First-principles data

## beta-GaS
PBEsol+D3(BJ) results
average volume per atom: 20.6 Å³/atom
measured: volume = 21.57 Å³/atom (diffraction)

## BeCd3S2Se2 in P3m1, +1% biaxial strain in the (11-20) plane
GGA-PBEsol results
average volume per atom: 23.8 Å³/atom

## W3MoCrN5 in No. 156, +1% axial strain in the [0001] direction
SevenNet-l3i5 (machine-learned potential) results
average volume per atom: 10.1 Å³/atom

## CsBiRe2O8 in No. 164, biaxially strained by -3% in the (0001) plane
GGA-PBEsol results
average volume per atom: 21.3 Å³/atom

## thortveitite-type In2Ge2O7, -0.8% axial strain in the [100] direction
GGA-PBE results
average volume per atom: 13.4 Å³/atom
measured: unstrained In2Ge2O7 (C2/m): volume = 12.73 Å³/atom (300 K, diffraction)

## Mo4S7Se in No. 8
PET-MAD-S 1.6+D3(BJ) (machine-learned potential) results
average volume per atom: 18.2 Å³/atom

## CuSiO3 in No. 31
r2SCAN+D4 results
average volume per atom: 11.8 Å³/atom
measured: CuSiO3 (R-3): volume = 15.50 Å³/atom (diffraction)

## tetragonal NaNbO3 in No. 127, biaxially strained by -0.5% in the (100) plane
GGA-PBEsol results
average volume per atom: 11.8 Å³/atom
measured: unstrained NaNbO3 (Pbcm): volume = 11.88 Å³/atom (diffraction)

## NaZnHBr2 in No. 47
GGA-PBEsol results
average volume per atom: 19.4 Å³/atom

## HfAu3 in No. 166
PET-OMat-S (machine-learned potential) results
average volume per atom: 18.7 Å³/atom

## Mo2S2SeTe in P3m1, -0.5% biaxial strain in the (0001) plane
LDA results
average volume per atom: 19.3 Å³/atom

## Ge3Si in No. 115, +2% axial strain in the [001] direction
GGA-PBE results
average volume per atom: 23.0 Å³/atom

## SnSi7C8 in P3m1, +0.8% biaxial strain in the (0001) plane
GFN1-xTB (tight binding) results
average volume per atom: 11.7 Å³/atom

## RbC8 in No. 191, biaxially strained by +2% in the (0001) plane
GGA-PBE results
average volume per atom: 14.1 Å³/atom

## P in No. 64
r2SCAN+D3(BJ) results
remark: doubtful: it relaxed to a cell whose proportions differ from the given one's by over 8%
average volume per atom: 19.4 Å³/atom
measured: volume = 19.03 Å³/atom (293 K, diffraction)

## Ta2O5 in No. 12, +1.6% axial strain in the [010] direction
PET-MAD-S 1.6 (machine-learned potential) results
average volume per atom: 17.0 Å³/atom
measured: unstrained Ta2O5 (Pmmm): volume = 12.73 Å³/atom (diffraction)